Calculated properties

Calculations on a 2D form of Ga3 In3 Se4 Te2 (Cm) (1 layer) with PBE+D3(BJ) yield a hole mass (harmonic mean over directions) of 0.269 m_e.

With r2SCAN+rVV10, we obtain for Bi3 Ge2 Sb1 Te8 (Pm) a mean electron effective mass of 0.11 electron masses.

Calculations on P substituting for Si (site 2 of 3) in Ti2Si3C5 (R3m) (11.1% P) with GGA-PBE (remark: doubtful) yield a net spin moment of the cell of 1 μB and a largest spin moment on one atom of 0.171 μB.

With MACE-MPA-0 (machine-learned potential), we obtain for Ba1 O6 Sr1 W1 Zn1 (F-43m) (remark: doubtful: the cell and its end members may not have kept one structure) an energy of mixing from Ba2ZnWO6 and Sr2ZnWO6 in the Fm-3m structure of 7.582 meV/atom.

Calculations on the (001) facet of B1 LuN (9.4 Å film) with GGA-PBEsol yield an electron affinity of 3.18 eV.

Calculations on the (010) surface of PtPd5Si3 (Amm2) (11.2 Å film) with GGA-PBE (remark: doubtful: the k-mesh, or the interpolation on it, may be too coarse) yield a density of states within about 0.2 eV of the Fermi level of 0.290 states/eV per atom.

With SevenNet-l3i5 (machine-learned potential), we obtain for Ni3 Ta1 (Pmmn) a volume of 12.3 Å³ per atom. Measurements on it find a volume of 12.34 Å³/atom (diffraction).

Calculations on the (0001) facet of α-quartz SiO2 (P3221) (11.0 Å film) with DFT-LDA yield an electron affinity of 5.08 eV. As measured, SiO2 (amorphous) has an electron affinity of 0.9 eV (300 K, approximate).

With GGA-PBE, we obtain for a sheet of Sb8Te3S9 (remark: doubtful) an ionization potential of 5.35 eV.

Calculations on a Cl_C center in 211 MAX phase Zr2AlC (1 in 8) with GGA-PBEsol (remark: doubtful) yield a substitution energy of 0.60 eV.

Calculations on the (11-20) surface of Ru2PtNi (P3m1) (8.1 Å film) with DFT-LDA (remark: doubtful: it includes the strain energy of another functional's geometry) yield a surface energy of 3.40 J/m².

With GGA-PBEsol, we obtain for a Ta_Nb center in Cu1 Nb1 (P63/mmc) (1 in 16) a density of states within about 0.4 eV of the Fermi level of 0.842 states/eV per atom.

Calculations on the (001) facet of C3 Nb1 Ta2 (Immm) (9.5 Å film) with GGA-PBE yield a surface energy of 3.27 J/m².

With PBE+D3(BJ), we obtain for epsilon-InSe a lattice constant a of 4.038 Å and a lattice constant c of 16.61 Å. Measurements on InSe (P-6m2) find a = 4.005, c = 16.64 Å (X-ray diffraction).

Calculations on Ga3AsP2O12 (C2) with GGA-PBEsol yield a bulk modulus of 36 GPa.

With GGA-PBEsol, we obtain for Al2 Ga2 O8 Si1 (C2/m) (remark: without LO-TO splitting) a highest zone-center phonon frequency of 862 cm⁻¹.

With GGA-PBEsol, we obtain for the (100) facet of F4 Fe1 Mg1 (Cmmm) (13.3 Å film) a largest spin moment on one atom of 3.395 μB.

Calculations on Fe1 La2 O6 Sc1 (R-3) with HSE (remark: not the ground state) yield a theoretical band gap of 1.38 eV.

Calculations on Ga1 In3 O6 (R3) with GGA-PBEsol yield a formation energy of -1.72 eV per atom.

With PBE+D3(BJ), we obtain for a 2D form of Bi2 S1 Te2 (R3m) (3 layers) (remark: doubtful) an electron affinity of 4.12 eV.

With PW91, we obtain for the (101) facet of TlSe-type TlInTe2 (I4/mcm) (8.1 Å film) a theoretical smallest direct gap of 1.039 eV.

With MACE-MPA-0 (machine-learned potential), we obtain for the (001) surface of Mg4ZnO5 (Immm) (22.1 Å film) a surface energy of 1.97 J/m².

With MACE-MPA-0+D3(BJ) (machine-learned potential), we obtain for a V_Pt^{×} center in Hf1 Pt1 S4 (C2/m) (36-atom cell, from the pure elements) a formation energy of 2.80 eV.

With PET-OMat-S (machine-learned potential), we obtain for a neutral B interstitial in Hf2Ta3NbN6 (P-6m2) (48-atom cell, from the pure elements) a formation energy of 3.45 eV.